DFT-r2SCAN gives the point defect Mg_In (site 3 of 5) in Al2In5P7 [P1] (1 in 10) a theoretical widest gap near the Fermi level of 1.730 eV and a theoretical gap between filled and empty levels of 0.000 eV. HISS predicts that the point defect V_S^{0} (site 2 of 6) in cadmium sulfide [P1] (36-atom cell) has a theoretical widest gap near the Fermi level of 2.579 eV and a theoretical gap between filled and empty levels of 2.579 eV. Measurements on undoped CdS (P63mc) find a band gap of 2.53 eV (298 K). MGGAC gives Sb substituting for Lu in zircon-type LuVO4 (1 in 6) a theoretical widest gap near the Fermi level of 2.296 eV and a theoretical gap between filled and empty levels of 2.296 eV. Measurements on undoped LuVO4 (I41/amd) find a band gap of 3.8 eV (single crystal). DFT-PBEsol gives the point defect Sn_S in Ga2S2Te [I4_1md] (1 in 16) a theoretical widest gap near the Fermi level of 0.844 eV and a theoretical gap between filled and empty levels of 0.844 eV. DFT (LDA) predicts that Al6AsN2P3 [Cm] has a theoretical widest gap near the Fermi level of 0.585 eV and a theoretical gap between filled and empty levels of 0.585 eV. DFT-r2SCAN predicts that C2N2PbS2 [C2/c] has a theoretical widest gap near the Fermi level of 2.934 eV and a theoretical gap between filled and empty levels of 2.934 eV. revTPSS predicts that Te substituting for S (site 1 of 4) in K4PdP2S8 [P-1] (6.25% Te) has a theoretical widest gap near the Fermi level of 1.703 eV and a theoretical gap between filled and empty levels of 1.703 eV. DFT-HSE06 predicts that a neutral S interstitial in MgTl2SnS4 [I-42m] (32-atom cell) has a theoretical widest gap near the Fermi level of 1.632 eV and a theoretical gap between filled and empty levels of 1.632 eV. HSEsol gives the point defect Si_O (site 3 of 4) in hexagonal yttrium indium oxide [P6_3cm] (1 in 18) a theoretical widest gap near the Fermi level of 1.897 eV and a theoretical gap between filled and empty levels of 0.000 eV. When undoped YInO3 (P63cm) is measured, the band gap is 3.8 eV (powder, diffuse reflectance edge). HSE06+D3(BJ) gives silicon phosphide [P-3m1] a theoretical widest gap near the Fermi level of 1.044 eV and a theoretical gap between filled and empty levels of 1.044 eV. Measurements on SiP (Cmc21) find a band gap of 1.71 eV. DFT-r2SCAN gives P substituting for Si in LiScNiSi [F-43m] (1 in 8) a theoretical widest gap near the Fermi level of 0.771 eV and a theoretical gap between filled and empty levels of 0.000 eV. DFT (LDA) gives the point defect Zn_Al (next to 1 In and 3 Se) in AlGa2InSe4 [P3m1] (1 in 6) a theoretical widest gap near the Fermi level of 0.418 eV and a theoretical gap between filled and empty levels of 0.000 eV. DFT-r2SCAN predicts that AlO2SY [P4mm] has a theoretical widest gap near the Fermi level of 4.027 eV and a theoretical gap between filled and empty levels of 4.027 eV. DD-r2SCANH gives α-osmium tetraphosphide a theoretical widest gap near the Fermi level of 1.168 eV and a theoretical gap between filled and empty levels of 1.168 eV. In the lab, it shows a band gap of 0.4 eV (r, CdP4 type, powder, 300 to 500 K, thermal gap, twice the resistivity activation energy, resistivity vs temperature). DFT-HSE06 gives tin monosulfide [P4/m] a theoretical widest gap near the Fermi level of 0.850 eV and a theoretical gap between filled and empty levels of 0.850 eV. As measured, SnS (alpha-SnS, orthorhombic Pnma) has a band gap of 1.05 eV. HSEsol predicts that titanium dioxide [P3_121] has a theoretical widest gap near the Fermi level of 4.961 eV and a theoretical gap between filled and empty levels of 4.961 eV. Experimentally, TiO2 (phase not stated) has a band gap of 3.1 eV (298 K). SCAN0 predicts that the point defect Mg_i^{0} in MgPb3S5Sn [Cm] (30-atom cell) has a theoretical widest gap near the Fermi level of 1.669 eV and a theoretical gap between filled and empty levels of 1.669 eV. r2SCANh gives S substituting for Cl (site 2 of 2) in Fr2AsCl5 [I4mm] (1 in 20) a theoretical widest gap near the Fermi level of 2.421 eV, a theoretical gap between filled and empty levels of 1.359 eV, a net spin moment of the cell of 1 μB and a largest spin moment on one atom of 0.220 μB. DFT-r2SCAN predicts that a neutral O vacancy (3-fold site) in Ca2MnSbO6 [C2/m] (40-atom cell) (remark: not the ground state) has a theoretical widest gap near the Fermi level of 0.580 eV and a theoretical gap between filled and empty levels of 0.580 eV. r2SCAN+rVV10 predicts that Mn substituting for Cu in triclinic CuWO4 [P-1] (1 in 4) (remark: not the ground state; doubtful: the moment doesn't fit the electron count, so bands are partly filled on this k-mesh) has a theoretical widest gap near the Fermi level of 1.019 eV and a theoretical gap between filled and empty levels of 0.000 eV. Experiment gives undoped CuWO4 (P-1) a band gap of 2.25 eV. DFT-HSE06 predicts that the point defect V_Sc^{0} (site 1 of 4) in AlIn2N7Sc4 [Cm] (42-atom cell) has a theoretical widest gap near the Fermi level of 1.804 eV, a theoretical gap between filled and empty levels of 0.000 eV and a largest spin moment on one atom of 0.611 μB. DFT-HSE06 gives CaAl2S2Se2 [Cccm] a theoretical widest gap near the Fermi level of 4.326 eV and a theoretical gap between filled and empty levels of 4.326 eV. DFT-HSE06 gives the point defect Cu_Zn in O4Sc2Zn [Fd-3m] (1 in 4) (remark: doubtful) a theoretical widest gap near the Fermi level of 2.642 eV. DFT-r2SCAN gives HgMgSe2 [I-42d] a theoretical widest gap near the Fermi level of 1.214 eV and a theoretical gap between filled and empty levels of 1.214 eV.